DFT results

Within the study of adsorption in HSE06+D4 (starting from r2SCAN's structures), a (0 0 1)-oriented K2NiF4-type ZrSr2O4 surface is found to have a HSE06+D4 adsorption energy of fluorine of 0.638 eV.
tetragonal AlZn2Nb in P4/mmm was studied in DFT-r2SCAN, where its E_form equals -0.33 eV atom⁻¹.
Within DFT-r2SCAN, orthorhombic Hf16Sc7AgN16 in Fmmm is found to have a shear modulus μ of 97 GPa and a Young's modulus of 245 GPa.
As measured, SnPt3 (Pm-3m) has a volume of 16.00 Å³/atom (diffraction). Within DFT-r2SCAN, Cu3Au-type SnPt3 is found to have a mean atomic volume of 16.3 Å³/atom.